Calculated properties

| Crystal | Space group | System | Theory | Remark | Result | expt. |
|---|---|---|---|---|---|---|
| Ca6BiSiN2 | Fm-3m, cubic | - | DFT-r2SCAN | - | mean atomic volume 22.6 Å^3/atom | - |
| zinc-blende AlP | - | sheared by +3.38% between the [110] and [001] axes | RPBE | without LO-TO splitting | highest-frequency Γ mode without LO–TO splitting 426 cm^-1 | unstrained AlP (F-43m): zone-centre TO phonon = 54.6 meV (300 K) |
| GdNi | Cmcm, orthorhombic | -3.6% strain applied along the [001] axis | DFT-PBE | - | d_max from Gd to its first coordination shell 3.058 Å; mean transverse normal strain 1.739 % | - |
| SnGeSeTe | - | sheet, uniaxial ε = -1.6% along the shortest lattice translation | rev-vdW-DF2 | doubtful | electron affinity (EA) 3.63 eV | - |
| SnSeO4 | C2/c, monoclinic | - | DFT-PBEsol | - | crystallographic density Dx 4.753 g/cm³; average nearest-neighbour interatomic distance 1.810 Å; lattice parameter a 8.102 Å; b 5.161 Å; c-axis length 8.938 Å; β (conventional cell) 101.9 deg | - |
| Zr2VN | P63/mmc, hexagonal | using the Zr2AlN cell parameters | DFT-PBEsol | - | DOS near EF (about ±0.2 eV) 0.952 states/eV per atom; spin polarisation in the vicinity of the Fermi level 28.17 %; highest spin magnetic moment among all atomic sites 1.282 μ_B | - |
| Ag3CdNiSe4 | P-43m | - | DFT-PBEsol | - | calculated VBM–CBM gap 0.00 eV | - |
| ordered W0.5Mo0.5N | P3m1, trigonal | (0001) plane strained biaxially by -1% | PET-OMat-S (machine-learned potential) | - | mean atomic volume 10.0 Å^3/atom | - |
| TiSiC2 | R3m, rhombohedral | +2% (0001) biaxial strain, out-of-plane dimension fixed | DFT-r2SCAN | doubtful | electron effective mass m* 0.71 m_e | - |
| rock-salt VC | - | - | SCAN | - | DOS near EF (about ±0.2 eV) 0.537 states/eV per atom; ⟨vF⟩ 4.913 10⁵ m/s | - |
| Cd3MgZn2O6 | P31m, trigonal | - | r²SCAN+rVV10 | - | mean atomic volume 13.8 Å^3/atom | - |
| Mn2PBr | R3m | - | DFT (LDA) | - | E_form -0.14 eV per atom | - |
| ordered Si0.75Ge0.25O2 | Pmmm, orthorhombic | +1% strain applied along the [100] axis | PBE0@PBE | - | calculated VBM–CBM gap 6.76 eV | - |
| CuGaSTe | Pm, monoclinic | - | PET-OMat-S (machine-learned potential) | without LO-TO splitting | highest-frequency Γ mode without LO–TO splitting 316 cm^-1 | - |
| Na4Ag4SeSTe2 | I4mm, tetragonal | +3.6% (001) biaxial strain, out-of-plane dimension fixed | PET-OMat-S+D3(BJ) (machine-learned potential) | - | energy relative to the unstrained structure 14.20 meV/atom; average in-plane stress (tensile positive) 2.544 GPa | - |
| MoSeTe | - | sheet, uniaxial ε = -1.5% along the shortest lattice translation | Stillinger-Weber (force field) | - | lowest optical phonon frequency at Γ (imaginary shown as negative) 136.3 cm^-1 | - |
| Ba2LaCu3O7 | Pmmm | - | DFT-PBE | doubtful | DOS near EF (about ±0.4 eV) 0.334 states/eV per atom | - |
| Nb2CSi | R-3m, rhombohedral | - | DFT (LDA) | - | DOS near EF (about ±0.2 eV) 0.654 states/eV per atom; ⟨vF⟩ 4.770 10⁵ m/s | - |
| Y3Sc2In3N8 | Pm, monoclinic | +1.5% strain applied along the [010] axis | DFT-PBE | - | mean atomic volume 16.4 Å^3/atom | - |
| AgInGe2O6 | R-3, rhombohedral | - | DFT-PBEsol | - | E_form -1.35 eV per atom | - |
| Sn2GeSe6 | - | sheet, biaxially strained in plane by +3% | DFT-PBE | - | electron effective mass m* 0.31 m_e | - |
| ordered Hf0.25Zr0.75O2 | Pmm2, orthorhombic | +2% strain applied along the [010] axis | PET-MAD-S 1.6 (machine-learned potential) | - | energy relative to the unstrained structure 3.349 meV/atom; uniaxial stress (+ tensile, − compressive) 4.830 GPa | - |
| ordered GaAs0.6Sb0.4 | R3m, rhombohedral | (0001) plane strained biaxially by -1% | DFT-PBE | - | energy relative to the unstrained structure 2.173 meV/atom; average in-plane stress (tensile positive) -1.259 GPa | - |
| In4GaBN6 | Cm, monoclinic | - | optB88-vdW | doubtful: it includes the strain energy of another functional's geometry | E_form -0.17 eV per atom | - |
| Sn4SiGeN8 | Pm | - | PET-OMAD-S (machine-learned potential) | - | mean atomic volume 14.8 Å^3/atom | - |
| CaAgAs | P63/mmc | - | DFT-PBEsol | - | mean atomic volume 21.7 Å^3/atom | CaAgAs (P-62m): volume = 21.32 Å³/atom (diffraction) |
| AlBNSb | P-6m2, hexagonal | - | DFT (LDA) | - | B0 69 GPa | - |
| HfTi3Si4 | Pm | - | DFT-PBE | - | mean atomic volume 15.6 Å^3/atom | - |
| BiSbSe2Te | R3m, rhombohedral | - | PBE+D3(BJ) | - | hole effective mass (harmonic mean over directions) 0.123 m_e | - |
| PbCaFeBiO6 | F-43m | - | AM05+U | - | magnetization M 0.37 μB/atom | - |
| L10 NiFe | P4/mmm, tetragonal | +3% (110) biaxial strain, out-of-plane dimension fixed | DFT-PBE | - | magnetization M 1.63 μB/atom | unstrained Fe0.5Ni0.5 (alloy, Fm-3m): saturation moment per atom = 1.69 μB (experimental value quoted from Swartzendruber et al.) |
| K4CoO3 | Cc | - | PBE+U | - | highest spin magnetic moment among all atomic sites 2.540 μ_B | - |